First-principles data

At the HSE06 level, Ti4PdInC2 (P-6m2) shows a mean atomic volume of 13.9 Å^3/atom.
According to LDA, Ca3InO (Pm-3m) has a mean atomic volume of 21.4 Å^3/atom.
According to BLYP, ScInGaN3 (P3m1) has a computed direct band gap of 1.735 eV.
At the HSE03 level, AgSnGaF6 (P312) shows a computed bandgap energy of 3.92 eV.
According to r²SCAN, tetragonal perovskite SnTiO3 (P4mm) has a frequency of the highest optical mode at Γ in the computed cell of 861.9 cm^-1.
At the PET-OMAD-S+D3(BJ) (machine-learned potential) level, orthorhombic caesium tin bromide (Pnma) shows a mean atomic volume of 32.7 Å^3/atom.
At the r²SCAN level, BeZnSi2Sb3P (P1) shows a mean atomic volume of 23.7 Å^3/atom.
At the PBEsol level, SrTa2S5O (Cm) (+2% uniaxial strain along [001]) shows an energy difference ΔE with respect to the unstrained lattice of 0.831 meV per atom and a uniaxial normal stress (compression negative) of 0.635 GPa.
According to rVV10, ZrWS2Te2 (P3m1) (at 6 GPa) has a DOS near EF (about ±0.2 eV) of 0.536 states/eV per atom.
According to optB86b-vdW, AuAgPb4 (P4/mmm) has a DOS near EF (about ±0.2 eV) of 0.605 states/eV per atom.
At the PBEsol level, Ti3Sb (Pm-3n) shows a heat of formation of -0.44 eV per atom.
At the r²SCAN level, ScZrAu6 (P4/mmm) (on the lattice of ScZrRh6) shows a DOS near EF (about ±0.2 eV) of 0.796 states/eV per atom.
According to EAM (force field), PtCuAl6 (P4/mmm) has a G_VRH of 46.33 GPa, a Young's modulus (Voigt–Reuss–Hill average) of 120.6 GPa, a second-order elastic constant C11 of 168.6 GPa, a second-order elastic constant C12 of 53.23 GPa, a second-order elastic constant C13 of 79.71 GPa and a second-order elastic constant C33 of 147.0 GPa.
At the Vashishta (force field) level, wurtzite indium monophosphide (+4.5% shear strain between [11-20] and [0001]) (remark: without LO-TO splitting) shows a maximum zone-center phonon frequency (no LO-TO splitting) of 351 cm^-1. Measurements on unstrained InP (zinc blende, F-43m) find a highest zone-centre phonon of 305 cm⁻¹ (single crystal, 300 K, Raman scattering).
According to HSE06, In4GaPAs4 (R3m) (+3% biaxial strain in the (0001) plane) has a computed direct band gap of 0.360 eV.
According to PBEsol, Zn2GaAl3O8 (R-3m) has a lowest Γ-point phonon frequency excluding acoustic modes (imaginary reported as negative) of 177.7 cm^-1, an ε∞ (isotropic average) of 3.666, a mean phonon thermal conductivity κph at a temperature of 300 K of 24.93 W m⁻¹ K⁻¹, a κL (⊥ c, 300 K) of 24.42 W m⁻¹ K⁻¹, a c-axis κ_lat at room temperature of 25.96 W m⁻¹ K⁻¹ and a Tr(κL)/3 at room temperature with zero isotopic mass variance of 25.51 W m⁻¹ K⁻¹.
According to PBEsol, Ba2NiGe (R3m) has a ρ(300 K) of 64.8 μΩ cm.
At the PET-OMat-S (machine-learned potential) level, ScHfN2 (P4/mmm) shows a mean atomic volume of 11.5 Å^3/atom.
According to LDA, InAu2Bi (Pm) (at 4 GPa) has a computed bandgap energy of 0.00 eV.
According to r²SCAN, Ca2Rh2Ag (Immm) has a heat of formation of -0.32 eV per atom.
At the r2SCAN+rVV10 level, ordered AlAs0.5Sb0.5 (P3m1) shows a CBM effective mass of 0.13 m₀.
According to vdW-DF2, Ba4Ga4Al3Si (I-42m) (remark: doubtful) has a DOS near EF (about ±0.4 eV) of 0.439 states/eV per atom.
At the r²SCAN level, CuInAlGa3O8 (R3m) shows a mean atomic volume of 10.6 Å^3/atom.
At the HSE06 level, HfTi2 (P6/mmm) shows a DOS near EF (about ±0.2 eV) of 0.502 states/eV per atom and a mean Fermi velocity ⟨vF⟩ of 2.272 10⁵ m/s.